Simulation summary

When trigonal Mg₂AsCl [#156] is calculated with MACE-MPA-0+D3(BJ) (machine-learned potential), the volume is 22.7 Å³/atom.
We ran SevenNet-l3i5 (machine-learned potential) on tetragonal HfTiO₄ (hafnium titanate) [#119] (at 2.5 GPa) and found that its volume is 12.8 Å³/atom.
We ran CHGNet 0.3.0 (machine-learned potential) on ZrMoP [P-62m] (-0.8% biaxial strain in the (0001) plane) and found that its volume is 16.1 Å³/atom.
We ran DFT-PBE on PbCl2 [Fm-3m] (+1.5% uniaxial strain along [110]) and found that its volume is 29.4 Å³/atom. Experimentally, unstrained PbCl2 (Pnma) has a volume of 25.91 Å³/atom (diffraction).
When hexagonal MoTiS₂Te₂ [#187] (+0.75% biaxial strain in the (0001) plane) is calculated with PBE+D3(BJ), the volume is 20.9 Å³/atom.
When monoclinic MoWSi₄ [#12] (+1.5% uniaxial strain along [001]) is calculated with PET-MAD-S 1.6 (machine-learned potential), the volume is 13.4 Å³/atom.
When tetragonal Cu₂BaAs₂ [#139] is calculated with optB88-vdW, the volume is 21.1 Å³/atom.
We ran DFT-r2SCAN on monoclinic Bi₂Mg₂O₇ [#12] and found that its volume is 14.7 Å³/atom.
We ran MACE-MPA-0+D3(BJ) (machine-learned potential) on K2TaNbO6 [Fm-3m] and found that its volume is 13.0 Å³/atom.
We ran r2SCAN+D3(BJ) on 3R-MoSSe [#160] (-3% biaxial strain in the (0001) plane) and found that its volume is 18.2 Å³/atom.
When orthorhombic MoWSSe₃ [#31] (-1% biaxial strain in the (010) plane) is calculated with PET-MAD-S 1.6+D3(BJ) (machine-learned potential), the volume is 19.7 Å³/atom.
When tetragonal PbTl₄Te₃ [#140] (+0.75% biaxial strain in the (001) plane) is calculated with DFT-r2SCAN, the volume is 33.7 Å³/atom. Measurements on unstrained PbTl4Te3 (I4/mcm) find a volume of 31.96 Å³/atom (diffraction).